DFT results

Crystal & Space group & System & Method & Remark & Result & observed \\
\hline
Hf3S2Se2Te2 & C2/m & - & vdW-DF2 & doubtful: it includes the strain energy of another functional's geometry & E$_{form}$ -1.28 eV atom⁻¹ & - \\
HgSe & - & (110) film, about 9 Å thick, with S for the outermost Se & r2SCAN meta-GGA & - & E$_{vac}$ − E$_{VBM}$ 5.69 eV & - \\
CoPd$_2$Ni$_3$ & Amm2 & - & WC & - & average DOS within approximately ±0.2 eV of the Fermi level 1.380 states/eV per atom; spin polarization near E$_F$ -76.45 %; largest local spin magnetic moment μ$_{spin}$ 1.950 Bohr magnetons & - \\
Sb$_2$POCl & P4/nmm & (100)-oriented surface, film 7.8 angstroms in thickness & GGA-PBEsol & - & mean NN distance 2.394 Å; film thickness (nucleus to nucleus) 6.918 Å; separation of the closest pair of atoms 1.996 Å & - \\
AuAg$_6$ & R$\bar{3}$ & (11$\bar{2}$0)-oriented surface, film 11.4 angstroms in thickness & GGA-PBEsol & - & work function Φ 4.35 eV & - \\
InAs (indium monoarsenide) & Imm2 & Se$_{\mathrm{As}}$, biaxial ε$_∥$ = +3% on (110), doping level 1/16 & GGA-PBE & - & lattice constant a 4.303 Å; unit-cell edge length b 4.496 Å; c 6.359 Å; average bond length at the dopant site (4 nearest neighbors) 2.828 Å; per-atom volume change ΔV/V$_0$ 0.466 % & - \\
AgBiS2 & R-3m & neutral Ag vacancy, 28-atom cell, from the pure elements & DFT-LDA & - & ΔE$_f$ 0.18 eV & - \\
PdAu & R-3m & neutral Au vacancy, 32-atom cell & GGA-PBEsol & doubtful & average DOS within approximately ±0.4 eV of the Fermi level 0.712 states/eV per atom & - \\
SnGeSiN4 & Pm & neutral Sn vacancy (site 1 of 2), 28-atom cell, from the pure elements & GGA-PBEsol & doubtful: it includes the strain energy of another functional's geometry & ΔE$_f$ 7.44 eV & - \\
HfNbN$_2$ & C2/m & (010)-oriented surface, film 7.7 angstroms in thickness & GGA-PBEsol & - & average DOS within approximately ±0.2 eV of the Fermi level 0.606 states/eV per atom & - \\
brookite (titanium(IV) oxide) & - & (010)-oriented surface, film 9.2 angstroms in thickness & GGA-PBEsol & - & electron affinity (EA) 5.31 eV & TiO2 (rutile, P42/mnm): electron affinity = 3.9 eV (approximate) \\
layered alpha-lithium aluminium oxide & - & - & GGA-PBEsol & - & lattice constant a 2.802 Å; c 14.19 Å; mass density 3.403 g/cm³; mean NN distance 1.961 Å; separation of the closest pair of atoms 1.915 Å & a = 2.799, c = 14.18 Å, density = 3.41 g/cm³ (α) \\
CoNiGe$_2$Si$_2$ & R3m & - & PET-OMat-S (machine-learned potential) & - & E$_{form}$ -0.26 eV atom⁻¹ & - \\
ordered Cs$_{0.5}$K$_{0.5}$H & R$\bar{3}$m & Ba$_{\mathrm{Cs}}$, 1 in every 7 substituted & PBE+D3(BJ) & doubtful: the k-mesh, or the interpolation on it, may be too coarse & net spin magnetic moment per cell 0.273 Bohr magnetons; largest local spin magnetic moment μ$_{spin}$ 0.015 Bohr magnetons & - \\
ilmenite-type zinc metatitanate & - & O$_{\mathrm{i}}$[0], 40-site supercell, all Δμ = 0 relative to the elemental phases & SevenNet-0 (machine-learned potential) & - & ΔE$_f$ 1.79 eV & - \\
white tin (elemental tin) & - & (001)-oriented surface, film 11.1 angstroms in thickness & r2SCAN+rVV10 & - & work function Φ 4.23 eV & Sn (I41/amd): work function = 4.43 eV (contact potential difference) \\
NaTaO$_3$ (sodium metatantalate) & Cmcm & (100)-oriented surface, film 10.8 angstroms in thickness & MS2 & - & electron affinity (EA) 3.56 eV & - \\
ZnF$_2$ (zinc(II) fluoride) & P6$_2$22 & - & r2SCAN meta-GGA & - & E$_{form}$ -2.39 eV atom⁻¹ & ZnF2 (TiO2 type): formation enthalpy = -764 kJ/mol \\
TiSnS4 & P-3m1 & neutral S vacancy (next to 3 Ti), 24-atom cell, from the pure elements & SevenNet-l3i5 (machine-learned potential) & doubtful: it includes the strain energy of another functional's geometry & ΔE$_f$ 1.79 eV & - \\
ordered Sn$_{0.2}$Si$_{0.8}$C & P3m1 & Bi$_{\mathrm{Sn}}$, 1 in every 4 substituted & GGA-PBEsol & - & lattice constant a 3.179 Å; c 13.21 Å; average bond length at the dopant site (4 nearest neighbors) 2.209 Å; per-atom volume change ΔV/V$_0$ 1.063 % & - \\
Ti$_2$CuAl & Cmmm & Ti$_{\mathrm{Al}}$[0], 32-site supercell, all Δμ = 0 relative to the elemental phases & vdW-DF2 & doubtful: it includes the strain energy of another functional's geometry & ΔE$_f$ 1.19 eV & - \\
Ge$_5$Si$_7$ & P3m1 & - & PBE0 & - & computed widest band gap in the vicinity of the Fermi level 1.516 eV; computed HOMO-LUMO energy gap ΔE$_{HL}$ 1.516 eV & - \\
Cs3BrI2 & Cmmm & (100) surface, 12.6 Å film & PBE+D3(BJ) & doubtful: it includes the strain energy of another functional's geometry & surface energy per unit area 0.23 J/m^2 & - \\
HfTaAlC & P$\bar{3}$m1 & - & r2SCAN meta-GGA & - & average DOS within approximately ±0.4 eV of the Fermi level 0.303 states/eV per atom & - \\